| crystal | space group | measured | theory | average volume per atom [Å³ per atom] |
|---|---|---|---|---|
| Ba2MnCl6 | P2_1/c | - | r²SCAN+U+rVV10 | 28 |
| CuCoIrO6 | P31c | - | r²SCAN+U | 10 |
| Ca2Mg3Ga4 | Cmce | - | r2SCAN | 22 |
| InSnBi | I4mm | - | r²SCAN+rVV10 | 28 |
| BaBiO3 | R-3 | volume = 16.52 Å³/atom (diffraction) | r2SCAN | 18 |
| Sr3Ag2Sn | Cmmm | - | r2SCAN | 31 |
| KGa | Pnma | - | r2SCAN | 36 |
| ScGa2Al3 | C2/c | - | r2SCAN | 17 |
| K2CuPd3F12 | C2/m | - | r²SCAN+U | 17 |
| K2PuO2F4 | C2/m | - | r2SCAN | 16 |
| Mo2Mn3Fe | P63/mmc | - | r2SCAN | 13 |
| AgMgInSe3 | Cm | - | r²SCAN+rVV10 | 27 |
| NaLi3Pa2Te6 | C2/m | - | r²SCAN+rVV10 | 29 |
| AlCl3 | R-3 | AlCl3 (C2/m): volume = 22.09 Å³/atom (diffraction) | r²SCAN+rVV10 | 22 |
| Cu3O2(SO4) | P21 | - | r²SCAN+U | 11 |
| Rb2Ac2PaS6 | C2/m | - | r²SCAN+rVV10 | 34 |